Simulation summary

formula & space group & case & measured & functional & remark & highest phonon wavenumber at q = 0 (without LO–TO splitting) [cm^-1] \\
\hline
GeSiO4 & Pmn21 & - & - & DFT (PBEsol) & without LO-TO splitting & 894 \\
yttrium platinum bismuthide & #216 & [111] axis strained uniaxially by +1% & - & DFT (PBE) & without LO-TO splitting & 153 \\
tetragonal perovskite BTO & - & (001) plane strained biaxially by -1% & unstrained BaTiO3 (P4mm): highest zone-centre phonon 519 cm⁻¹ (polycrystal, Raman) & DFT (PBEsol) & without LO-TO splitting & 532 \\
LiAg2Cd & Fm-3m & on the lattice of ScAg2Cd & - & DFT (PBEsol) & without LO-TO splitting & 272 \\
scandium mononitride & #194 & - & ScN (Fm-3m): highest zone-centre phonon 340.7 cm⁻¹ (film, spectroscopic ellipsometry) & BLYP & without LO-TO splitting & 492 \\
Al$_{2}$AsP & #156 & (10$\bar{1}$0) plane strained biaxially by +1.5% & - & GFN1-xTB (tight binding) & without LO-TO splitting & 375 \\
HgZn2PAs & P4mm & - & - & PET-OMat-S (machine-learned potential) & without LO-TO splitting & 231 \\
TiTaCo$_{6}$ & #123 & - & - & SevenNet-l3i5 (machine-learned potential) & without LO-TO splitting & 257 \\